When In2Zn3O6 in R3m is calculated with PBEsol, the average volume per atom is 12.7 A^3/atom.
When Sn2Pb3SeTe4 in I4mm (external pressure of 6 GPa) is calculated with PET-OMat-S (machine-learned potential), the average volume per atom is 29.7 A^3/atom.
We ran r2SCAN on HfWB2 in Amm2 and found that its average volume per atom is 11.4 A^3/atom.
When ZrGeO4 in I41/amd (biaxial ε∥ = +1%, (001) plane) is calculated with r2SCAN, the average volume per atom is 11.9 A^3/atom. Experiment gives unstrained ZrGeO4 (I41/a) a volume of 10.41 Å³/atom (diffraction).
When CaSiO3 in Cmcm is calculated with r2SCAN, the average volume per atom is 9.3 A^3/atom. When CaSiO3 (P-1) is measured, the volume is 12.18 Å³/atom (diffraction).
When TiLi2N2 in P-3m1 (-1.2% [1-100] uniaxial strain) is calculated with PBEsol, the average volume per atom is 8.6 A^3/atom.
When Sn3SiGe4 in Cm (external pressure of 2 GPa) is calculated with PET-OMAD-S (machine-learned potential), the average volume per atom is 25.8 A^3/atom.
We ran rev-vdW-DF2 on HgLi2SiSe4 in I-42m and found that its average volume per atom is 24.3 A^3/atom.